GeSiC2 in P-4m2 (-1% biaxial strain in the (100) plane) was studied in GGA-PBEsol, where its longitudinal acoustic velocity (polycrystalline average) equals 9.675 km/s, its polycrystalline shear wave velocity equals 5.981 km/s and its Debye temperature from elastic constants equals 885.8 K.

Within MACE-MPA-0 (machine-learned potential), ordered Ta0.5Nb0.5 in Pm-3m is found to have a longitudinal acoustic velocity (polycrystalline average) of 4.016 km/s, a polycrystalline shear wave velocity of 1.272 km/s and a Debye temperature from elastic constants of 163.7 K. When Ta0.5Nb0.5 (alloy, Im-3m) is measured, the Debye temperature is 239 K (calorimetric, T³ term of normal-state heat capacity).

Within PET-OMat-S (machine-learned potential), half-Heusler TiNiGe is found to have a longitudinal acoustic velocity (polycrystalline average) of 6.170 km/s, a polycrystalline shear wave velocity of 3.457 km/s and a Debye temperature from elastic constants of 463.2 K.

CaH2 in Fm-3m was studied in GGA-PBEsol, where its longitudinal acoustic velocity (polycrystalline average) equals 7.052 km/s, its polycrystalline shear wave velocity equals 4.253 km/s and its Debye temperature from elastic constants equals 597.1 K.